Pb3EuCl8 in R-3m by r²SCAN+rVV10 → net magnetization 0.58 Bohr magnetons per atom
Rh2Al9 intermetallic in P21/c by r²SCAN → shear modulus μ 73.6 GPa, Young's modulus 182 GPa, Poisson's ratio σ 0.24, ρ_calc 4.25 g/cm^3, B 114 GPa, universal elastic anisotropy (AU) 0.18
lanthanum yttrium germanide LaYGe2 in Pmc21 by r²SCAN → per-atom electron population of the occupied Ge(4s) states 1.3, occupied Ge 4s band center relative to the Fermi level -8.52 eV, per-atom electron population of the occupied Ge(4p) states 2.8, occupied Ge 4p band center relative to the Fermi level -2.59 eV
PdAg4Au3 intermetallic in C2/m by r²SCAN → computed E_gap 0.00 eV
lutetium bromide Lu2Br3 in C2/m by r²SCAN+rVV10 → cell volume per atom 29.8 Å3/atom
Cd4OF6 in P42/nmc by r²SCAN → shear modulus μ 32.7 GPa, Young's modulus 89.0 GPa, Poisson's ratio σ 0.36, ρ_calc 6.31 g/cm^3, B 106 GPa, universal elastic anisotropy (AU) 0.06
C6H5Cl2NaO4S in P21/c by r²SCAN+rVV10 → cell volume per atom 12.4 Å3/atom; vs measured: volume = 12.75 Å³/atom (100 K, diffraction)
La2Zn intermetallic in Cmcm by r²SCAN → per-atom electron population of the occupied La(5d) states 2.5, occupied La 5d band center relative to the Fermi level -1.07 eV, per-atom electron population of the occupied La(4f) states 0.1, occupied La 4f band center relative to the Fermi level -0.66 eV, per-atom electron population of the occupied Zn(3d) states 9.9, occupied Zn 3d band center relative to the Fermi level -7.05 eV
FrK2Cu3As2 in R-3m by r²SCAN+rVV10 shifted to the HSE06 gap → static index of refraction (electronic only) 2.66, ε∞ 7.05, refractive index at 589 nm 3.25, birefringence Δn at long wavelengths 0.121, birefringence at 589 nm 0.463, energy at which direct absorption first reaches 1 per micrometre 1.93 eV
V11Ir in Immm by r²SCAN → density of states at the Fermi level 1.16 per eV per atom
bismuth tin selenide BiSn3Se6 in P21/m, recoil-free γ-ray resonance absorption by tin-119 by r²SCAN+rVV10 → ⟨δ⟩ relative to CaSnO3 or SnO2 2.39 mm/s
La10ZnSi5 in Fmm2 by r²SCAN → distance between nearest silicon atoms 2.52 Å, dNN(Zn–Si) 2.59 Å, dNN(La–Si) 3.14 Å, dNN(La–Zn) 3.19 Å
YAuAl3 intermetallic in Pnma by r²SCAN → reflectivity for light of wavelength 450 nm 57 %, reflectivity for light of wavelength 550 nm 58 %, reflectivity for light of wavelength 633 nm 57 %, reflectivity for light of wavelength 650 nm 57 %
C1 La1 Mn2 Si2 Y1 in Cm by r²SCAN → resistivity × MFP, worst axis 142 ×10⁻¹⁶ Ω m², spin polarization P of the electric current 9 %
K3Bi2ScTe6 in C2/m by r²SCAN+rVV10 → effective electron mass in the b direction 0.47 m_e, electron m* (∥ a) 0.52 m_e, effective mass of electrons along the ab-plane normal 15 m_e
Li3 O6 Sb1 Zn2 in C2/m by r²SCAN → Vzz(Zn) 1.77 ×10²¹ V/m², zinc electric field gradient (EFG) asymmetry parameter 0.42, Zn quadrupolar coupling constant CQ (absolute value) 5.21 MHz, highest-frequency Zn NQR line 1.51 MHz, Vzz(Sb) -1.71 ×10²¹ V/m², antimony electric field gradient (EFG) asymmetry parameter 0.79